When ZrC (Fm-3m) is measured, the volume is 12.98 Å³/atom (298 K, diffraction).
Q: What does PBE give for rock salt zirconium carbide?
A: The V/N is 13.1 Å³/atom.

Task: estimate the HSE06@PBE result for cubic SrF2 (Fm-3m) (+2.4% biaxial strain in the (110) plane, other dimensions held).
Answer: theoretical direct gap E_g,dir 8.899 eV

Task: estimate the PBE result for BiCu₂Br (P-6m2).
Answer: ρ_calc 8.104 g/cm³, nearest-neighbor distance averaged over all atoms 2.780 Å, unit cell dimension a 3.684 Å, unit-cell parameter c 7.250 Å and average Cu-site bond length (7 nearest neighbors) 2.900 Å

Q: What does revPBE give for BiAs₃Se₂Te₄ (Imm2) (on the lattice of BiP3Se2Te4)?
A: The DOS near E_F (about ±0.2 eV) is 0.537 states/eV per atom.

Experimentally, CoSi (P213) has a density of 6.56 g/cm³ (300 K) and a = 4.444 Å (B20).
Q: What does PBEsol give for B20 cobalt monosilicide?
A: The ρ_calc is 6.846 g/cm³, the nearest-neighbor distance averaged over all atoms is 2.297 Å, the unit cell dimension a is 4.387 Å and the average Si-site bond length (13 nearest neighbors) is 2.519 Å.

Q: What does GFN1-xTB (tight binding) give for GeSi2 (I-4m2)?
A: The V/N is 22.7 Å³/atom.

When unstrained HgRbF3 (Pm-3m) is measured, the volume is 17.86 Å³/atom (diffraction).
Task: estimate the CHGNet 0.3.0 (machine-learned potential) result for HgRbF₃ (Pm-3m) (+3% biaxial strain in the (001) plane).
Answer: V/N 20.5 Å³/atom

Task: estimate the PET-MAD-S 1.6+D3(BJ) (machine-learned potential) result for Sc4InAl2GaN8 (P2/m) (+1% uniaxial strain along [010]).
Answer: E_strain 1.208 meV/atom and uniaxial stress (+ tensile, − compressive) 3.839 GPa

As measured, unstrained SiC (R3m) has a volume of 10.36 Å³/atom (diffraction).
Task: estimate the PBE result for rock salt silicon carbide (Fm-3m) (+1% biaxial strain in the (001) plane).
Answer: V/N 8.4 Å³/atom

Task: estimate the PET-OMat-S (machine-learned potential) result for WSO₆ (P4mm).
Answer: V/N 12.3 Å³/atom

Q: What does PBE+D3(BJ) give for AlAuO₂ (P4/mmm)?
A: The Fermi-surface average of v_F is 2.158 10⁵ m/s.

Task: estimate the PBEsol result for K2RbBiCl6 (Fm-3m) (at 3 GPa).
Answer: m_e* 0.56 m₀

Task: estimate the r2SCAN result for aluminum niobate (Pbcn) (-2.4% biaxial strain in the (001) plane).
Answer: theoretical direct gap E_g,dir 3.318 eV

Task: estimate the mBJ result for ScPb2NbO6 (Pmm2) (-3% biaxial strain in the (010) plane, other dimensions held).
Answer: hole effective mass m_h* harmonically averaged over directions 0.552 m₀

In the lab, MnSe2 (P-3m1) shows a saturation moment per atom of 1.3 μB (monolayer, film, approximate, MBE-grown on GaSe-seeded GaAs).
Q: What does revPBE give for MnSe2 (Pa-3)?
A: The net spin moment is 0.35 μB per atom.

Task: estimate the PET-OMAD-S (machine-learned potential) result for SnGe₃ (P-3m1) (remark: without LO-TO splitting).
Answer: highest phonon wavenumber at q = 0 (without LO–TO splitting) 264 cm^-1

Q: What does LDA give for a two-dimensional (2D) nanosheet of TiZrS₆ (+4.5% biaxial strain in its plane) (remark: doubtful)?
A: The ionisation energy is 6.04 eV.

Task: estimate the MS2 result for HfTiZr2O8 (P-1).
Answer: theoretical direct gap E_g,dir 2.827 eV

Q: What does LDA give for Bi₂Mg₄Se (P4/mmm)?
A: The frequency of the lowest Γ-point optical mode (negative values denote imaginary frequencies) is -69.40 cm^-1.

Q: What does SevenNet-l3i5 (machine-learned potential) give for NbTiBa₂O₆ (P4/mmm)?
A: The single-crystal elastic constant C44 is 82.85 GPa.

Q: What does PBEsol give for Ge₅Sn (R32)?
A: The ΔH_f is 0.25 eV/atom.

Q: What does PET-OMat-S (machine-learned potential) give for VZrCSi (R3m)?
A: The single-crystal elastic constant C44 is 32.41 GPa, the ν_VRH is 0.358, the longitudinal sound speed in the polycrystalline material is 6.296 km s⁻¹, the transverse sound velocity v_t of the polycrystalline aggregate is 2.963 km s⁻¹ and the Debye temperature from elastic constants is 412.9 K.

When LiH2N (I-4) is measured, the highest zone-centre phonon is 3332 cm⁻¹ (asymmetric N-H stretch).
Q: What does PBEsol give for α-LiH₂N (remark: without LO-TO splitting)?
A: The highest phonon wavenumber at q = 0 (without LO–TO splitting) is 3398 cm^-1.

Q: What does PBEsol give for NbMnO₄ (Cmmm) (remark: not the ground state)?
A: The net spin moment is 0.67 μB per atom.